With r²SCAN, we obtain for the Sr-Ca-Mg-Al compound SrCaMgAl7 (P-4m2) (under an applied pressure of 2 GPa) a relative volume change of -3.282 %.

Calculations on vanadium gallium oxide (V2GaO6) (C2/m) with TPSS yield a net magnetic moment μ of 0.11 μB/atom.

Calculations on niobium molybdenum selenide (NbMoSe4) (P-3m1) with TM yield a DOS near EF (about ±0.4 eV) of 0.394 states/eV per atom.

Calculations on the Ag-Cu-In compound Ag2CuIn2 (I4mm) with r²SCAN yield an E_f of 0.07 eV atom⁻¹.

Calculations on Sb4Ta2O11 (P-1) ((001) in-plane biaxial strain of +3%) with AK13 yield a direction-averaged hole mass mh (harmonic mean) of 2.417 m_0.

Calculations on 2H-SiC (P63mc) (started as wurtzite) with RPA@r²SCAN yield an E_f of -0.34 eV atom⁻¹. When SiC (3C, F-43m) is measured, the formation enthalpy is -66.9 kJ/mol (300 K).

Calculations on strontium sulfide (Pm-3m) with LDA yield an average electron effective mass of 0.35 m_0.

Calculations on WIr2Co (Amm2) with MACE-MPA-0 (machine-learned potential) yield a lowest optical phonon frequency at Γ (imaginary shown as negative) of 96.81 cm-1.

Calculations on the Fe-Co-Ga compound Fe2Co3Ga (C2/m) with HSE06 yield a cell volume per atom of 12.2 Å3/atom.

With MS2, we obtain for Mn3Al3SiGe2 (Aem2) (remark: doubtful: it includes the strain energy of another functional's geometry) an energy per atom referenced to the Fmm2 atomic arrangement of -2.111 meV per atom.

Calculations on the Zr-Nb-W compound ZrNbW (Imma) with PBEsol yield an E_f of -0.04 eV atom⁻¹.

With r²SCAN, we obtain for TaCo5Zn4 (P4/mmm) a cell volume per atom of 12.4 Å3/atom.

Calculations on CoPt4Ni2Cu (P4mm) with PBEsol yield a length of lattice vector a of 2.690 Å, a unit-cell edge length c of 14.35 Å, a volumetric mass density of 16.32 g/cm^3 and an average nearest-neighbor distance ⟨dNN⟩ of 2.603 Å.

Calculations on the Ti-Ag-Al compound TiAgAl3 (P3m1) (under an applied pressure of 15 GPa) with OFR2 yield a DOS near EF (about ±0.2 eV) of 0.556 states/eV per atom.

Calculations on hexagonal sodium carbonate ((0001) in-plane biaxial strain of -1.5%) with evGW@r²SCAN yield a computed electronic band gap of 7.19 eV.

With vdW-DF3-opt1, we obtain for the W-Ru-Zn compound WRu2Zn (Fm-3m) a compression modulus of 280 GPa.

Calculations on ZrRuSi (Pnma) with LAK (remark: doubtful: it includes the strain energy of another functional's geometry) yield an E_f of -0.97 eV atom⁻¹.

With SevenNet-l3i5 (machine-learned potential), we obtain for Sn4SiGe3 (R3m) a cell volume per atom of 28.8 Å3/atom.

With rev-vdW-DF2, we obtain for molybdenum diselenide (P-6m2) (under an applied pressure of 1.5 GPa) an average electron effective mass of 0.61 m_0. Measurements on MoSe2 (1H monolayer, P63/mmc) find an electron mass of 0.8 m_e (monolayer, temperature dependence of Shubnikov-de Haas oscillation amplitude).

Calculations on FeSbO4 (I41md) with TPSS (remark: doubtful: it includes the strain energy of another functional's geometry) yield an E_f of -1.37 eV atom⁻¹.

With PET-OMat-S (machine-learned potential), we obtain for hafnium ruthenium palladium phosphide (Hf2RuPdP2) (P-4m2) a GH of 52.79 GPa, a VRH Young's modulus of 140.9 GPa, an elastic constant C11 of 232.7 GPa, an elastic constant C12 of 81.61 GPa, an elastic constant C13 of 117.8 GPa and an elastic constant C33 of 177.9 GPa.

Calculations on zinc telluride (P6422) with TASK yield a direction-averaged hole mass mh (harmonic mean) of 0.257 m_0. Experimentally, ZnTe (F-43m) has a hole mass of 0.65 m_e (298 K).

With PBEsol, we obtain for alpha-cristobalite silica (P41212) (remark: without LO-TO splitting) an ω_max(Γ) of 1185 cm-1. Experimentally, it has a highest zone-centre phonon of 1196 cm⁻¹ (powder, infrared spectroscopy).

With MS-B86bl, we obtain for titanium chromium phosphide (TiCrP) (P-62m) ((0001) in-plane biaxial strain of +0.8%) a DOS near EF (about ±0.2 eV) of 0.513 states/eV per atom, a strain energy of 1.917 meV per atom and a ⟨σ∥⟩ (tension positive) of 3.245 GPa.